Simulation summary

We ran PET-OMat-S (machine-learned potential) on HfZrNi2Al2 [P-62m] and found that its volume per atom is 16 Å^3/atom.
We ran DFT (PBE) on Sc2AlGaSb4 [P4/mmm] and found that its computed Eg is 0.0 eV.
When BaCaZr2O6 [P4/mmm] (at p = 3 GPa) is calculated with DFT (PBE), the computed Eg is 3.2 eV.
We ran DFT (PBE) on Ta2TiVC4 [P2/m] and found that its volume per atom is 10 Å^3/atom.
When WS3 [P4/ncc] is calculated with DFT (r2SCAN), the volume per atom is 25 Å^3/atom.
When MgIr2O4 [Fd-3m] (biaxially strained by +3% in the (001) plane) is calculated with mBJ, the harmonic mean of the directional hole effective masses is 4.481 mₑ.
When Cd2InAl3O8 [Cm] is calculated with DFT (PBEsol), the computed Eg is 1.2 eV.
When rock-salt rubidium fluoride [Fm-3m] (biaxially strained by -3% in the (110) plane) is calculated with RPBE+D3, the electron band mass is 0.50 mₑ.
When thortveitite-type indium germanate is calculated with DFT (PBEsol), the harmonic mean of the directional hole effective masses is 1.227 mₑ.
When ordered ZrSe0.5Te1.5 [P-3m1] is calculated with DFT (LDA), the DOS near EF (about ±0.4 eV) is 0.505 states/eV per atom.
When ScTaP2 [P-6m2] (P-6m2 chemical order, 5% hetero-pairs) is calculated with PET-MAD-S 1.6 (machine-learned potential), the bulk elastic modulus is 130 GPa.
When InGa2P3 [Cm] (+2.25% uniaxial strain along [100]) is calculated with PET-MAD-S 1.6 (machine-learned potential), the volume per atom is 22 Å^3/atom.
We ran MACE-MPA-0 (machine-learned potential) on GeNb2O6 [R3] and found that its volume per atom is 14 Å^3/atom.
We ran AM05 on delafossite CuAlO2 [R-3m] and found that its volume per atom is 10 Å^3/atom. Experiment gives it a volume of 10.04 Å³/atom (diffraction).
We ran PBE+U on EuTl3Si7 [R-3c] and found that its volume per atom is 27 Å^3/atom.
We ran DFT (PBEsol) on Sr2CaHf2O7 [I4mm] and found that its computed Eg^dir is 3.885 eV.